Simulation summary

Experimentally, La2Sb (I4/mmm) has a volume of 32.32 Å³/atom (diffraction). According to PET-MAD-S 1.6 (machine-learned potential), La2Sb (No. 139) has an average volume per atom of 32.8 Å3/atom.
According to revTPSS, HfTiGe2Si2 (No. 22) has an average volume per atom of 15.6 Å3/atom.
According to PET-OMat-S (machine-learned potential), CaNiZnP2 (No. 119) has an average volume per atom of 15.9 Å3/atom.
At the PET-OMat-S (machine-learned potential) level, InGaN2 (Cm) shows an average volume per atom of 13.8 Å3/atom.